crystal & symmetry & system & method & remark & result & experiment \\
\hline
InPS4 & I-4, no. 82 & ε_biax = +0.75% in the (100) plane & LDA & - & calculated band gap 2.17 eV & unstrained InPS4 (I-4): band gap 3.44 eV \\
AuITe2 & Pmma, no. 51 & - & r²SCAN+rVV10 & doubtful & electronic density of states near the Fermi level (within about 0.2 eV) 0.100 states/eV per atom & - \\
BaO6SbTa & F-43m, no. 216 & - & MACE-MPA-0+D3(BJ) (machine-learned potential) & - & mean atomic volume 14.2 Å³/atom & - \\
TaW6Mo & P2/m & +1% biaxial strain in the (001) plane & PBEsol & - & electronic density of states near the Fermi level (within about 0.2 eV) 0.423 states/eV per atom; strain energy per atom 4.664 meV atom⁻¹; mean in-plane stress σ_∥ (positive = tensile) 4.965 GPa & - \\
GeSi3 & P-6m2, no. 187 & - & PBEsol & - & a-axis lattice constant 3.871 Å; unit-cell parameter c 12.79 Å; ρ 3.139 g/cc; mean NN distance 2.369 Å; minimum first-shell distance around Si 2.359 Å; largest Si–ligand distance in the first coordination shell 2.418 Å & - \\
Cl2Cs2F4Si & I4/mmm, no. 139 & - & HSE06@PBE & - & calculated lowest direct bandgap 6.991 eV & - \\
AsGaInP & P3m1, no. 156 & - & HSE06@PBE & - & calculated lowest direct bandgap 1.016 eV & - \\
Zn4Ta2O9 & P-3c1 & -1% biaxial strain in the (0001) plane & PET-MAD-S 1.6 (machine-learned potential) & - & mean atomic volume 10.8 Å³/atom & - \\
Hf2O8TiW & C2/m, no. 12 & ε_biax = +1.6% in the (010) plane & SCAN & doubtful & electronic density of states near the Fermi level (within about 0.4 eV) 0.496 states/eV per atom & - \\
Mo2NbSi6 & C222, no. 21 & - & MACE-MPA-0 (machine-learned potential) & - & formation energy -0.51 eV per atom & - \\
O4SiSn & P2, no. 3 & [100] axis strained uniaxially by -1.5% & r2SCAN & - & average electron effective mass 0.49 m_0 & - \\
FeIr & R-3m & - & PBEsol & - & mean atomic volume 12.8 Å³/atom & - \\
Ta2MoSi6 & I4/mmm & - & MACE-MPA-0 (machine-learned potential) & - & bulk modulus B_0 210 GPa & - \\
GeS2Se2Sn & - & two-dimensional crystal, constrained to the ZrSnS2Se2 lattice & LDA & - & calculated lowest direct bandgap 0.630 eV & - \\
B2Co2FeNi & Cm, no. 8 & +2% biaxial strain parallel to (010), zero out-of-plane strain & PBEsol & doubtful: the average over energy may be far from the value at the Fermi level itself, and can even change the other way & electronic density of states near the Fermi level (within about 0.2 eV) 1.102 states/eV per atom & - \\
K5SnAs3 & P21/c & +1% biaxial strain in the (001) plane & PBEsol & doubtful & directional harmonic mean hole mass ⟨1/m_h*⟩⁻¹ 0.395 m_0 & - \\
MoS2Se2W & P3m1, no. 156 & ε_biax = +0.5% in the (0001) plane & PET-OMat-S+D3(BJ) (machine-learned potential) & - & mean atomic volume 18.7 Å³/atom & - \\
Cd4MnS5 & R3m, no. 160 & ε_biax = -2% in the (0001) plane & LDA+U & - & maximum spin magnetic moment on a single atom 4.452 μ_B & - \\
GdRuSn & Pnma & - & PBE+U & - & mean atomic volume 22.2 Å³/atom & - \\
Ru3Ti & Immm, no. 71 & - & PET-MAD-S 1.6 (machine-learned potential) & - & bulk modulus B_0 234 GPa & - \\
CHf2N2Ta & Pm, no. 6 & constrained to the Hf2ZrCN2 lattice & PBEsol & - & mean NN distance 2.252 Å; ⟨d⟩ from the Ta site to its 6 NNs 2.272 Å & - \\
RuCo3Si4 & R3 & +3% biaxial strain in the (0001) plane & PBE & - & net spin moment 0.11 μB/atom & - \\
VSe2 (vanadium diselenide) & P-3m1, no. 164 & ε_biax = +0.75% in the (0001) plane & LDA & - & net spin moment 0.00 μB/atom & - \\
AlB2N3 & C2/m & at 1 GPa & HSE06@PBE & - & calculated lowest direct bandgap 4.481 eV & - \\
GeC5 & P3m1 & +2.4% biaxial strain in the (0001) plane, other dimensions held & PBEsol & without LO-TO splitting & highest-frequency Γ mode without LO–TO splitting 1215 cm-1 & - \\
Ge2Ni3PtSi2 & Pm, no. 6 & - & PET-OMat-S (machine-learned potential) & - & formation energy -0.41 eV per atom & - \\
O2PbSTi & P4/mmm, no. 123 & - & PBE & - & mean atomic volume 15.7 Å³/atom & - \\
CoMo2Na2O8 & P-1, no. 2 & - & r2SCAN & - & net spin moment 0.00 μB/atom & - \\
H2Li2O5Se & P21, no. 4 & [001] axis strained uniaxially by -1.6% & MACE-MPA-0 (machine-learned potential) & - & strain energy per atom 0.387 meV atom⁻¹; uniaxial stress (+ tensile, − compressive) -0.626 GPa & - \\
SnO2 (tin dioxide) & P6222, no. 180 & - & PBE & - & calculated lowest direct bandgap 2.010 eV & SnO2 (P42/mnm): band gap 3.6 eV (300 K, optical) \\
CdS5Zn4 & R3m, no. 160 & - & PBEsol & - & formation energy -0.76 eV per atom & - \\
Al7GaP8 & Pm, no. 6 & - & GFN1-xTB (tight binding) & - & mean atomic volume 21.6 Å³/atom & - \\